Calculated properties

r²SCAN-L gives orthorhombic Rh3PtAl4 (Pmmm) (remark: doubtful: it includes the strain energy of another functional's geometry) a formation energy of -1.02 eV per atom.
MACE-MPA-0+D3(BJ) (machine-learned potential) gives trigonal Mg3Cd2ZnO6 (P3m1) (remark: without LO-TO splitting) a highest zone-center phonon frequency of 583 cm⁻¹.
PET-MAD-S 1.6+D3(BJ) (machine-learned potential) predicts that corundum-type In2O3 (R-3c) (-4.5% uniaxial strain along [1-100]) has a volume of 12.5 Å³ per atom. When unstrained In2O3 (R-3c) is measured, the volume is 12.61 Å³/atom (diffraction).
PET-OMat-S (machine-learned potential) gives MnFe5In4 (P4/mmm) an elastic constant C44 of 60.00 GPa and a Poisson's ratio (Hill average) of 0.338.
DFT-HSE06 predicts that tetragonal Cd2CoPtN (P4/mmm) (remark: without LO-TO splitting) has a highest zone-center phonon frequency of 930 cm⁻¹.
r²SCAN+D3(BJ)+SOC predicts that A15 V3Pd (Pm-3n) (+1% uniaxial strain along [111]) has a density of states within about 0.2 eV of the Fermi level of 1.486 states/eV per atom, an energy relative to the unstrained cell of 0.786 meV/atom and a uniaxial stress, positive in tension of 1.896 GPa.
PET-MAD-S 1.6 (machine-learned potential) predicts that rhombohedral LiAg2BiCl6 (R3) has a shear modulus (Hill average) of 7.75 GPa, a Young's modulus (Hill average) of 21.47 GPa, an elastic constant C11 of 44.67 GPa, an elastic constant C12 of 28.63 GPa, an elastic constant C13 of 24.89 GPa and an elastic constant C33 of 37.68 GPa.
DFT-r2SCAN gives tetragonal Cu5SnSi (P4/mmm) a density of states within about 0.2 eV of the Fermi level of 0.282 states/eV per atom.
DFT-HSE06 predicts that tetragonal Sr2LaMn2O7 (I4mm) (AFM, alternating (110) planes) has a largest spin moment on one atom of 3.509 μB. In the lab, Sr2LaMn2O7 (bilayer Ruddlesden-Popper, tetragonal, type-A AFM, I4/mmm) shows an ordered moment of 2.63 μB (for Mn, 20 K, single crystal neutron diffraction).
DFT-PBEsol predicts that YAu2Al2 (I4/mmm) has a density of states within about 0.2 eV of the Fermi level of 0.520 states/eV per atom.
MACE-MPA-0 (machine-learned potential) gives rhombohedral AuAgNi2In (R3m) a volume of 16.3 Å³ per atom.
SCAN gives hexagonal Cu6CoNi (P-6m2) a density of states within about 0.2 eV of the Fermi level of 0.454 states/eV per atom and a largest spin moment on one atom of 1.961 μB.